strontium selenate (space group P2₁/c), with r2SCAN cell and atomic positions / CAM-B3LYP / theoretical bandgap 9.16 eV
2H-tungsten diselenide / B3LYP (remark: it relaxed far from the starting structure) / volume 36.7 Å3/atom; vs experimental value: volume = 20.15 Å³/atom (diffraction)
BiCu₃O₂(SeO₃)₂Cl francisite / HSE / net spin moment 0.20 μB/atom
neodymium phosphate (space group P2₁/c) / RPBE (remark: of the electrons alone, at long wavelengths) / index of refraction (n) 1.86 / Δn 0.0933; vs experimental value: refractive index = 1.795 (monazite, at 589 nm, middle principal value, natural mineral)
titanium nitride / vdW-DF-cx / compression modulus 299 GPa; vs experimental value: bulk modulus = 325 GPa (cubic)
eitelite Na₂Mg(CO₃)₂ / SCAN / lattice parameter a 4.900 Å / lattice parameter c 16.151 Å; vs experimental value: a = 4.96, c = 16.53 Å
PtTe (space group R3̄m) / optB86b-vdW / E_form -0.31 eV/atom
alamosite (lead metasilicate) / r2SCAN+rVV10 / cohesive energy E_coh 5.70 eV/atom
copper aluminate spinel / rev-vdW-DF2 / lattice parameter a 8.125 Å; vs experimental value: a = 8.09 Å (H1_1 (spinel type), diffraction)
full-Heusler Co₂TiSi / B3LYP / volume 12.1 Å3/atom
L12 YPt₃ (space group Pm3̄m) / MS2 / lattice parameter a 4.065 Å; vs experimental value: a = 4.076 Å
Hg3AsS4Cl (space group P63mc) / optB86b-vdW / volume 24.3 Å3/atom
ZnSnSb2 (space group I-42d) / PBE0 / volume 31.6 Å3/atom
h-holmium manganite / revPBE / compression modulus 144 GPa
AgNbO3 (space group Pbcm) / r2SCANh / theoretical bandgap 2.97 eV; vs experimental value: band gap = 2.8 eV (polycrystal, UV-vis absorption)
indium(III) telluride (space group Imm2) / MS2 / lattice parameter a 4.386 Å / lattice parameter b 13.209 Å / lattice parameter c 6.260 Å
GdFeO3 (space group Pnma) / LAK, under hydrostatic pressure / compression modulus 179 GPa; vs experimental value: bulk modulus = 182.9 GPa (orthorhombic perovskite, single crystal, high-pressure single-crystal X-ray diffraction)
CuFeSe2 (space group P-42m) / r²SCAN / volume 21.4 Å3/atom; vs experimental value: CuFeSe2 (P-42c): volume = 21.12 Å³/atom (diffraction)
cubic perovskite cesium tin chloride / SCAN / E_form -1.63 eV/atom
Sr2Nb2O7 (space group Cmc21) / HSE06+D3 / electronic part of the relative permittivity (εel) 4.12
half-Heusler YNiSb, with r2SCAN cell and atomic positions / mBJ / theoretical smallest valence-to-conduction band separation at the same k-point 1.12 eV
Ca3Al2Si3O12 (space group Ia-3d) / revPBE+D3 / E_form -3.05 eV/atom; vs experimental value: formation enthalpy = -6640 kJ/mol, or -3.4409 eV/atom (grossular, 298 K)
orthorhombic iron disilicide / LDA / longitudinal sound speed cl 8.68 km s⁻¹ / speed of sound (shear) 5.22 km s⁻¹ / TD 752 K; vs experimental value: Debye temperature = 630 K (0 K, calorimetric, heat capacity)
KSb (space group P2₁/c) / r2SCAN+rVV10 / lattice parameter a 7.149 Å / lattice parameter b 6.932 Å / lattice parameter c 13.352 Å / lattice angle β 115.02 degrees; vs experimental value: a = 7.156, b = 6.917, c = 13.355 Å (diffraction, on the paper's own axes)